Computed values

## Mg2SnCdSe4 (P4/mmm, tetragonal)
MACE-MPA-0 (machine-learned potential) results
remark: without LO-TO splitting
highest optical phonon frequency at Γ: 200 cm^-1

## InAlN2 (P3m1), +1.5% uniaxial strain along [0001], other dimensions held
DFT (PBEsol) results
remark: without LO-TO splitting
highest optical phonon frequency at Γ: 686 cm^-1

## ZrWN2 (P-3m1)
SevenNet-l3i5 (machine-learned potential) results
remark: without LO-TO splitting
highest optical phonon frequency at Γ: 529 cm^-1

## Cu3HgC (Pm-3m, cubic), (001)-plane biaxial strain: -2.4%
DFT (PBE) results
remark: without LO-TO splitting
highest optical phonon frequency at Γ: 632 cm^-1

## ordered InSb0.25As0.75 (P-43m, cubic), (001)-plane biaxial strain: +3%
RPBE results
remark: without LO-TO splitting
highest optical phonon frequency at Γ: 185 cm^-1

## Ga2AsSb (P3m1)
DFT (PBE) results
remark: without LO-TO splitting
highest optical phonon frequency at Γ: 242 cm^-1

## ZrSe2, sheet
GFN1-xTB (tight binding) results
remark: without LO-TO splitting
highest optical phonon frequency at Γ: 208 cm^-1

## Sc2InN3 (I4/mmm, tetragonal)
DFT (PBEsol) results
remark: without LO-TO splitting
highest optical phonon frequency at Γ: 571 cm^-1

## MnMoGe2 (P21, monoclinic)
MACE-MPA-0 (machine-learned potential) results
remark: without LO-TO splitting
highest optical phonon frequency at Γ: 241 cm^-1

## CoNiSi4 (P4/mmm, tetragonal), under uniaxial strain of +2% in the [001] direction
GFN1-xTB (tight binding) results
remark: without LO-TO splitting
highest optical phonon frequency at Γ: 355 cm^-1

## wurtzite cadmium selenide (P63mc, hexagonal), strained +0.75% in shear between [11-20] and [1-100]
DFT (PBEsol) results
remark: without LO-TO splitting
highest optical phonon frequency at Γ: 190 cm^-1

## β′-MgAg, (001)-plane biaxial strain: -1.5%
EAM (force field) results
remark: without LO-TO splitting
highest optical phonon frequency at Γ: 244 cm^-1

## TiGeO4 (Cmmm, orthorhombic), +2% equibiaxial strain in (100), other strain components zero
DFT (PBE) results
remark: without LO-TO splitting
highest optical phonon frequency at Γ: 727 cm^-1

## Mg2SSe (R-3m), -1.2% biaxial strain in the (11-20) plane
PBEsol+D3(BJ) results
remark: without LO-TO splitting
highest optical phonon frequency at Γ: 367 cm^-1

## LuNbN2F2 (P-4m2, tetragonal)
PET-MAD-S 1.6 (machine-learned potential) results
remark: without LO-TO splitting
highest optical phonon frequency at Γ: 597 cm^-1

## Y5Si3Ge (P63/mcm, hexagonal)
DFT (PBE) results
remark: without LO-TO splitting
highest optical phonon frequency at Γ: 254 cm^-1

## ordered Mg0.5Zn0.5Te (P-4m2, tetragonal)
DFT (PBE) results
remark: without LO-TO splitting
highest optical phonon frequency at Γ: 263 cm^-1

## alpha-molybdenum ditelluride, (0001)-plane biaxial strain: +1.5%
DFT-LDA results
remark: without LO-TO splitting
highest optical phonon frequency at Γ: 290 cm^-1
experiment: unstrained MoTe2 (P63/mmc): highest zone-centre phonon = 290 cm⁻¹ (micro-Raman)

## Sn2SSe, sheet
SevenNet-l3i5 (machine-learned potential) results
remark: without LO-TO splitting
highest optical phonon frequency at Γ: 227 cm^-1

## InSnTe2 (P4/mmm, tetragonal), (001)-plane biaxial strain: +1%
DFT-LDA results
remark: without LO-TO splitting
highest optical phonon frequency at Γ: 109 cm^-1

## Fe2Au3 (I4/mmm)
MACE-MPA-0 (machine-learned potential) results
remark: without LO-TO splitting
highest optical phonon frequency at Γ: 194 cm^-1

## Ti2CrN3 (Immm, orthorhombic)
SevenNet-l3i5 (machine-learned potential) results
remark: without LO-TO splitting
highest optical phonon frequency at Γ: 553 cm^-1

## KLaZrO4 (P4/nmm, tetragonal), lattice parameters set to KLaTiO4 values
DFT (PBEsol) results
remark: without LO-TO splitting
highest optical phonon frequency at Γ: 818 cm^-1

## Pb2PNbO6 (Pmm2, orthorhombic)
MACE-MPA-0 (machine-learned potential) results
remark: without LO-TO splitting
highest optical phonon frequency at Γ: 1042 cm^-1